{"formula": "3R-WS₂", "sg": "R3m", "case": "sheet, 1 layer", "xc": "DFT (LDA)", "ionization energy [eV]": 5.93, "observed": "WS2 (R3m): ionisation energy 5.74 eV (film, 1 layer)"}
{"formula": "MnO2", "sg": "Fd-3m", "case": "(001) surface, 8.0 Å film", "xc": "DFT-r2SCAN", "remark": "not the ground state", "ionization energy [eV]": 6.34}
{"formula": "Pb₂SnSeTe₂(112̄0) surface", "sg": "P3m1", "case": "11.1 Å film", "xc": "MS0", "ionization energy [eV]": 4.67}
{"formula": "LaNbO₄(010) surface", "sg": "P2/c", "case": "5.7 Å film", "xc": "DFT-HSE06", "ionization energy [eV]": 7.76}
{"formula": "NaGaO2", "sg": "Pna21", "case": "(010) surface, 3.6 Å film", "xc": "HSE03", "ionization energy [eV]": 6.23}
{"formula": "CoTeMoO6", "case": "sheet", "xc": "DFT-r2SCAN", "ionization energy [eV]": 6.53}
{"formula": "Cs₂PbSbH(010) surface", "sg": "P2₁/m", "case": "11.6 Å film", "xc": "PBEsol+D3(BJ)", "ionization energy [eV]": 2.22}
{"formula": "SrLaGaO₄(100) surface", "sg": "I4mm", "case": "3.8 Å film", "xc": "DFT-r2SCAN", "ionization energy [eV]": 4.73}
{"formula": "ordered Hg₀.₅Zn₀.₅Te(100) surface", "sg": "Pna2₁", "case": "11.5 Å film", "xc": "DFT-r2SCAN", "ionization energy [eV]": 5.28}
{"formula": "RbAgH₂Br₄(010) surface", "sg": "I222", "case": "4.0 Å film", "xc": "HISS", "ionization energy [eV]": 7.33}
{"formula": "LaAgOSe(100) surface", "sg": "P4/nmm", "case": "8.2 Å film", "xc": "r2SCAN+D4", "ionization energy [eV]": 3.78}
{"formula": "LaBiO4", "sg": "C2/c", "case": "(001) surface, 4.1 Å film", "xc": "DFT-HSE06", "ionization energy [eV]": 6.77}